{"formula": "Na (111) (Im3̄m)/YPd₃ (111) (Pm3̄m)", "xc": "r2SCAN+rVV10", "work of separation per unit area [J/m^2]": 1.57, "closest atomic contact across the interface [Å]": 2.85, "V_CPD [eV]": -1.52}
{"formula": "Fe₅Ir₃ intermetallic", "sg": "Cmmm, no. 65", "case": "compare: elements", "xc": "DFT-PBEsol", "PBEsol equilibrium volume [Å³ per atom]": 12.62, "PBEsol formation enthalpy ΔHf at 0 K [eV atom⁻¹]": 0.078, "highest PBEsol on-site magnetic moment [μ_B]": 2.74}
{"formula": "HfO₂ (110) (Pca2₁) contacted by Au (111) (Fm3̄m), coincidence cell 3", "xc": "r2SCAN+rVV10 with HSE06 band edges", "remark": "this method failed a lab check: a barrier's change between two metals on one substrate", "electron injection barrier [eV]": 3.04, "hole injection barrier [eV]": 3.00, "lab value": "Au on HfO2: Schottky barrier for electrons = 3.7 eV (ALD film on (100) Si, internal photoemission)"}
{"formula": "R-3m KPrO2(10-14) on Pnma CaTiO3(010), fit 2", "xc": "r2SCAN+rVV10", "work of separation per unit area [J/m^2]": 2.70, "closest atomic contact across the interface [Å]": 1.93, "interface dipole [eV]": -2.85}
{"formula": "L21 Co₂FeGe", "xc": "DFT-r2SCAN", "net spin moment [Bohr magnetons per atom]": 1.5, "lab value": "saturation moment per atom = 1.427 μB (polycrystal, 1.8 K, VSM)"}
{"formula": "P-31c Ti6O(10-10) on P63/mmc MoTe2(0001)", "xc": "r2SCAN+rVV10", "closest atomic contact across the interface [Å]": 2.61, "interface dipole [eV]": -0.992}
{"formula": "SiTe₂ (011̄1) (P3̄m1)/AlGaN₂ (100) (Pmc2₁) [wurtzite (11-20)]", "xc": "r2SCAN+rVV10", "closest atomic contact across the interface [Å]": 1.76, "interface dipole [eV]": 0.359}
{"formula": "Pnma YCuS2(100) on F-43m GaAs(100)", "xc": "r2SCAN+rVV10", "work of separation per unit area [J/m^2]": 0.638, "closest atomic contact across the interface [Å]": 2.49, "interface dipole [eV]": -0.168}
{"formula": "R32 Ni3S2(01-12) on Cmcm KCuO2(110)", "xc": "r2SCAN+rVV10 with HSE06 band edges", "remark": "this method failed a lab check: a barrier's change between two metals on one substrate", "electron injection barrier [eV]": 0.542, "hole injection barrier [eV]": 2.40}
{"formula": "FeSbTe", "sg": "P21/c", "xc": "DFT-r2SCAN", "maximum on-site magnetic moment [μ_B]": 1.51, "volume magnetization μ0M [T]": 0.00, "magnitude of the spin polarization at the Fermi level [%]": 0.00, "energy of the lowest non-ferromagnetic order relative to the ferromagnetic state [meV per magnetic atom]": -44}
{"formula": "P213 RuSi(100) on P3221 SiO2(01-11), fit 3", "xc": "r2SCAN+rVV10", "work of separation per unit area [J/m^2]": 1.13, "closest atomic contact across the interface [Å]": 1.69, "interface dipole [eV]": -0.536}
{"formula": "ZnAl₂S₄ (100) (Fd3̄m) contacted by Pd (100) (Fm3̄m)", "xc": "r2SCAN+rVV10 with HSE06 band edges", "remark": "this method failed a lab check: a barrier's change between two metals on one substrate", "electron injection barrier [eV]": 1.35, "hole injection barrier [eV]": 2.06}